[PET-OMat-S (machine-learned potential)] Co3Ni4Pt (space group P2/m): lowest zone-center optical phonon frequency (negative if imaginary) = 121.7 cm-1
[EAM (force field)] PtNiCu2Al6 (space group No. 156), (0001) biaxial strain, ε_∥ = +1%, ε_⊥ = 0: E_strained − E_unstrained = 1.894 meV per atom, avg. in-plane stress (+ = tension) = 1.844 GPa
[PBEsol] VIrCoNi (space group No. 47): lowest zone-center optical phonon frequency (negative if imaginary) = 150.2 cm-1
[HSE06] Pd5Ni (space group No. 12) (remark: doubtful: the cell isn't fully relaxed): E_form = -0.2 eV/atom
[PBEsol] Mn3Pd5 (space group P2/m): E_form = -0.2 eV/atom
[PBEsol] MgCd4O5 (space group No. 87), +1% [100] uniaxial strain: density of states N(E) averaged over approximately E_F ± 0.2 eV = 0.129 states/eV per atom, E_strained − E_unstrained = 0.479 meV per atom, uniaxial tensile stress (negative in compression) = 1.338 GPa
[r2SCAN] LuVN2 (space group No. 194), keeping the LuNbN2 lattice (remark: doubtful: the gap is so narrow that the bands may be crossed or inverted): computed direct band gap = 0.370 eV
[PBEsol] FeCo10Ni (space group Pmm2) (remark: without LO-TO splitting): top zone-centre optical mode = 309 cm-1
[r2SCAN] Pb2ZrSnO6 (space group No. 6): V/N = 14 Å^3/atom
[PBEsol] NbMoCo (space group No. 8), at 7.5 gigapascals: V/N = 14 Å^3/atom
[PET-OMat-S (machine-learned potential)] Y2Au4In3 (space group No. 164): lowest zone-center optical phonon frequency (negative if imaginary) = 30.23 cm-1
[mBEEF] lead metastannate (PbSnO3) (space group No. 227), at 6 gigapascals: density of states N(E) averaged over approximately E_F ± 0.4 eV = 0.554 states/eV per atom
[HSE06] BaLaPd2P2 (space group P-3m1): density of states N(E) averaged over approximately E_F ± 0.2 eV = 0.185 states/eV per atom
[SCAN+rVV10] CaY2TiP4 (space group No. 10): density of states N(E) averaged over approximately E_F ± 0.2 eV = 0.150 states/eV per atom
[MACE-MPA-0 (machine-learned potential)] Sc3Y2Ga2N7 (space group No. 160): Hill shear modulus = 83.72 GPa, VRH-averaged elastic modulus E = 216.6 GPa, C11 = 316.4 GPa, C12 = 121.1 GPa, C13 = 85.65 GPa, C33 = 358.8 GPa
[SevenNet-0 (machine-learned potential)] Lu3ZnN (space group No. 123): bulk modulus B_0 = 84 GPa
[rev-vdW-DF2] HfZr2S3Se3 (space group No. 146): strong-absorption onset (α = 10 μm⁻¹) = 1.438 eV, reflectance at 589 nm = 50.40 %, refractive index at a wavelength of 589 nm = 3.252, k (589 nm) = 2.854, refractive index at a wavelength of 193 nm = 1.579, k (193 nm) = 1.859
[PBEsol] BaLuCuNiO5 (space group No. 99): V/N = 12 Å^3/atom
[rVV10] CH3N3O2S (space group P-1): V/N = 11 Å^3/atom [lab value: volume = 11.45 Å³/atom (120 K, diffraction)]
[LDA] YRh2P2 (space group P4/nmm), -1% uniaxial strain along [001]: density of states N(E) averaged over approximately E_F ± 0.2 eV = 0.524 states/eV per atom
[PBEsol] KIrSe2 (space group No. 166), keeping the KIrS2 lattice: conduction-band effective mass = 0.29 m_e
[SevenNet-l3i5 (machine-learned potential)] IrAl8 (space group No. 139): V/N = 16 Å^3/atom
[r2SCAN] CoPtBr6 (space group C2/m), spins alternating (110) planes (remark: doubtful: it includes the strain energy of another functional's geometry): energy difference ΔE relative to the calculation started from ferromagnetic (FM) order = -1.89 meV per Co atom
[PBEsol] Ag2Cu2Al (space group No. 44): density of states N(E) averaged over approximately E_F ± 0.2 eV = 0.267 states/eV per atom
[PBEsol] Li2HgGeS2Se2 (space group Fmm2) (remark: without LO-TO splitting): top zone-centre optical mode = 405 cm-1
[HSE06] PtPd2Zn6 (space group No. 12), -1.5% equibiaxial strain in (001): density of states N(E) averaged over approximately E_F ± 0.2 eV = 0.218 states/eV per atom, E_strained − E_unstrained = 2.433 meV per atom, avg. in-plane stress (+ = tension) = -1.217 GPa
[MS-PBEl] zircon-type lutetium orthovanadate: computed direct band gap = 3.182 eV [lab value: band gap = 3.8 eV (single crystal)]
[HSE06] VRh3 (space group No. 221), (111) biaxial strain, ε_∥ = +2.4%, ε_⊥ = 0: density of states N(E) averaged over approximately E_F ± 0.2 eV = 0.387 states/eV per atom, average v_F = 7.104 10⁵ m/s
[EV93] SbAlBP3 (space group No. 44): density of states N(E) averaged over approximately E_F ± 0.2 eV = 0.189 states/eV per atom
[r2SCAN] CaAuAs (space group No. 187), +2.4% [1-100] uniaxial strain: reflectance at 589 nm = 41.44 %, refractive index at a wavelength of 589 nm = 3.915, k (589 nm) = 1.607, refractive index at a wavelength of 193 nm = 1.645, k (193 nm) = 1.454
[PBEsol] W4NbMo5 (space group P4/mmm): V/N = 16 Å^3/atom
[HSE12] Ga4BP5 (space group No. 160): computed direct band gap = 1.698 eV